Computed values

trigonal CaEu2Al6Ge6 (P-31m) by optPBE-vdW => net magnetization 0.92 μB per atom
tetragonal TaV2Ge2 (P4/mbm), +2% uniaxial deformation along [100] by MACE-MPA-0 (machine-learned potential) => strain energy E_s 4.228 meV per atom, tension-positive uniaxial stress 4.450 GPa
rhombohedral ordered HgSe0.8Te0.2 (R3m) by r2SCANh => calculated E_g 0.00 eV
tetragonal Cu2MgGeSe4 (I-4) by r2SCAN => reciprocal of the direction-averaged inverse hole effective mass 0.296 m0
tetragonal Pb4Rh2Au2CN (I4/mmm) by OFR2 (remark: doubtful: it includes the strain energy of another functional's geometry) => ΔE_f 0.36 eV per atom
monoclinic Hg3Bi2S2Cl8 (C2/m), +1.6% biaxial strain in (100), no Poisson relaxation by HSE06@PBE => calculated E_g 3.93 eV; vs experiment: unstrained Hg3Bi2S2Cl8 (C2/m): optical gap 3.26 eV (at an unstated temperature, by optical measurement)
tetragonal Zr5Te4 (I4/m), biaxially strained by +0.8% in the (001) plane by PBEsol => V/N 24.6 A^3/atom; vs experiment: unstrained Zr5Te4 (I4/m): volume 24.74 Å³/atom (293 K, diffraction)
cubic ordered Fe2CoSn0.25Ge0.75 (P-43m) by PBEsol => softest optical mode frequency at q = 0 (negative if unstable) 106.9 cm^-1
Li2SnSe2Te (Cmc21), at 0.5 GPa by HSE06 => calculated E_g^dir 2.646 eV
orthorhombic GaAl2BSb4 (Imm2) by r2SCAN => ΔE_f 0.33 eV per atom
Bi2AsSeCl (I-4m2) by r2SCAN => calculated E_g 0.00 eV
rutile NiF2 (P42/mnm) by r2SCAN (remark: without LO-TO splitting) => top zone-centre optical mode 533 cm^-1
tetragonal MoPd9Au2 (I4/mmm) by r2SCAN => calculated E_g 0.00 eV
trigonal CaSn2Te3 (P-3m1), biaxially strained by -2% in the (0001) plane by LDA => V/N 30.2 A^3/atom
monoclinic C10H18 (P21/c) by r2SCAN+D3(BJ) => conduction-band effective mass 1.57 m0
rhombohedral MgMoF6 (R-3) by PBEsol => ΔE_f -2.83 eV per atom
orthorhombic ordered Ba0.25Sr0.75Se0.25Te0.75 (Amm2), biaxially strained by +1% in the (010) plane by HSE06 => calculated E_g^dir 2.504 eV, reciprocal of the direction-averaged inverse hole effective mass 0.421 m0, strain energy E_s 1.947 meV per atom, mean biaxial stress (tension positive) 0.840 GPa
tetragonal Pb2VO4 (I4/mmm) by optB88-vdW => net magnetization 0.14 μB per atom
tetragonal Pb2Cd2SnS5 (I4mm), biaxially strained by -0.5% in the (110) plane by GAM => strain energy E_s 0.517 meV per atom, mean biaxial stress (tension positive) -0.411 GPa
trigonal Co2Pt (P-3m1), biaxially strained by +1% in the (0001) plane by r2SCAN => net magnetization 1.38 μB per atom
tetragonal Nb3MoRu2 (P4/mmm), +2% biaxial strain in (001), no Poisson relaxation by LDA => electronic DOS in a window of about ±0.2 eV centered on the Fermi energy 0.836 states/eV per atom
alpha-oxygen (O) by HSE06+D3 => a-axis length 6.052 Å, b 3.431 Å, c-axis lattice parameter 4.318 Å, ρ_calc 1.407 g/cc, nearest-neighbor distance averaged over all atoms 1.209 Å, lattice parameter β (conventional cell) 122.6 °; vs experiment: density 1.53 g/cm³ (α, crystallographic)
CsRbPdSe2 (C2/m), C2/m order with 36% unlike pairs by r2SCAN+SOC (remark: doubtful: it includes the strain energy of another functional's geometry) => ΔE relative to the C2/m ordered structure (71% unlike pairs) -4.333 meV per atom
MgHfCo2 (Fm-3m) by WC => electronic DOS in a window of about ±0.2 eV centered on the Fermi energy 0.364 states/eV per atom, average electron speed at the Fermi level 3.346 10⁵ m/s
orthorhombic K2SnAs2 (Ibam), -1.6% uniaxial deformation along [010] by CHGNet 0.3.0+D3(BJ) (machine-learned potential) => strain energy E_s 0.414 meV per atom, tension-positive uniaxial stress -0.257 GPa
cubic HfAgZn2 (Fm-3m), constrained to the LaAgZn2 lattice by HSE06 => bulk modulus K 25 GPa
orthorhombic WNi3 (Pmmn) by EAM (force field) (remark: doubtful: it relaxed to a cell whose proportions differ from the given one's by over 8%) => V/N 11.9 A^3/atom
rhombohedral W2Co3Ni3 (R32) by EAM (force field) => softest optical mode frequency at q = 0 (negative if unstable) 40.01 cm^-1
monoclinic SnCu2SbBi2 (Cm) by PET-MAD-S 1.6 (machine-learned potential) => bulk modulus K 60 GPa
α-NiMoO4 (C2/m), +1.6% biaxial strain in the (001) plane by r2SCAN => V/N 12.4 A^3/atom
monoclinic ordered Cd0.2Hg0.8Se0.6Te0.4 (Cm) by BEEF-vdW => calculated E_g 0.00 eV
cubic LiYbRhSb (F-43m) by HSE06 (remark: 4f levels left out) => calculated E_g 0.00 eV